{"formula": "GaAsS3", "sg": "Cmc2_1", "xc": "HSE06+D3", "atomic volume [Å^3/atom]": 18.9}
{"formula": "half-Heusler titanium nickel stannide", "xc": "r2SCAN+rVV10", "atomic volume [Å^3/atom]": 17.0, "lab value": "volume 17.47 Å³/atom (diffraction)"}
{"formula": "Sc3SbTe3", "sg": "Pm-3m", "xc": "r2SCAN", "atomic volume [Å^3/atom]": 28.4}
{"formula": "Sb2OS2", "sg": "P4/nmm", "xc": "rev-vdW-DF2", "atomic volume [Å^3/atom]": 20.2, "lab value": "Sb2OS2 (P-1): volume 21.36 Å³/atom (diffraction)"}
{"formula": "calcium diazide", "sg": "Fddd", "xc": "r2SCANh", "atomic volume [Å^3/atom]": 13.1}
{"formula": "Pt8Si2B", "sg": "C2/m", "xc": "r2SCAN", "atomic volume [Å^3/atom]": 15.1}
{"formula": "orthorhombic MnCoGe", "xc": "r2SCAN", "atomic volume [Å^3/atom]": 13.0}
{"formula": "Mg2ZnTe2S", "sg": "Cmc2_1", "xc": "HSE06", "atomic volume [Å^3/atom]": 28.2}
{"formula": "SrZnO2", "sg": "Pnma", "xc": "r2SCAN", "atomic volume [Å^3/atom]": 13.8, "lab value": "volume 13.90 Å³/atom (diffraction)"}
{"formula": "NaDyS2", "sg": "R-3m", "xc": "rev-vdW-DF2", "atomic volume [Å^3/atom]": 22.3}
{"formula": "Zn2CoTa2O8", "sg": "C2/c", "xc": "r2SCAN", "atomic volume [Å^3/atom]": 11.2}
{"formula": "Ca2SnS4", "sg": "Pnma", "xc": "HSE06", "atomic volume [Å^3/atom]": 27.0}
{"formula": "corundum-type gallium sesquioxide", "xc": "r2SCANh", "atomic volume [Å^3/atom]": 9.5, "lab value": "Ga2O3 (C2/m): volume 10.44 Å³/atom (273 K, diffraction)"}
{"formula": "Pd2Bi", "sg": "Cmc2_1", "xc": "r2SCAN+rVV10", "atomic volume [Å^3/atom]": 18.8}
{"formula": "ordered SrSe0.5S0.5", "sg": "R-3m", "xc": "r2SCAN", "atomic volume [Å^3/atom]": 29.2}
{"formula": "Ba5In4Te4S7", "sg": "Imm2", "xc": "HSE06", "atomic volume [Å^3/atom]": 32.2, "lab value": "volume 31.43 Å³/atom (293 K, diffraction)"}
{"formula": "NbSiSb", "sg": "P4/nmm", "xc": "r2SCAN", "atomic volume [Å^3/atom]": 18.3}
{"formula": "Na3Cu2FeO6", "sg": "C2/m", "xc": "r2SCAN+U", "atomic volume [Å^3/atom]": 10.2}
{"formula": "Mg3SbN", "sg": "Pm-3m", "xc": "r2SCAN", "atomic volume [Å^3/atom]": 16.5}
{"formula": "HT-lithium cobalt dioxide", "xc": "r2SCAN+rVV10", "atomic volume [Å^3/atom]": 7.9, "lab value": "volume 8.06 Å³/atom (diffraction)"}
{"formula": "HgZn2Se3", "sg": "Cc", "xc": "r2SCAN+rVV10", "atomic volume [Å^3/atom]": 24.4}
{"formula": "Bi5Rh2O12", "sg": "C2/m", "xc": "r2SCAN", "atomic volume [Å^3/atom]": 14.1}
{"formula": "ScMnGe", "sg": "P-62m", "xc": "r2SCAN", "atomic volume [Å^3/atom]": 17.3}
{"formula": "BaHf4N6", "sg": "Cmcm", "xc": "r2SCAN+rVV10", "atomic volume [Å^3/atom]": 13.4}
{"formula": "Ba4Te2I3", "sg": "P-3m1", "xc": "vdW-DF-cx", "atomic volume [Å^3/atom]": 44.2}
{"formula": "AgHgTeF", "sg": "Pmma", "xc": "r2SCAN", "atomic volume [Å^3/atom]": 24.2}
{"formula": "Mo3NiB3", "sg": "Cmcm", "xc": "r2SCAN", "atomic volume [Å^3/atom]": 10.2}
{"formula": "Pr4GaSe3", "sg": "Pm-3m", "xc": "r2SCAN", "atomic volume [Å^3/atom]": 27.8}
{"formula": "Zn2CoTeO6", "sg": "C2/c", "xc": "r2SCAN+U", "atomic volume [Å^3/atom]": 11.3}
{"formula": "Y4GeSe3", "sg": "I4/mmm", "xc": "r2SCAN", "atomic volume [Å^3/atom]": 24.4}
{"formula": "ZnMnO3", "sg": "R-3", "xc": "r2SCAN", "atomic volume [Å^3/atom]": 9.7}
{"formula": "Zn3Al2S6", "sg": "C2", "xc": "r2SCAN", "atomic volume [Å^3/atom]": 20.4}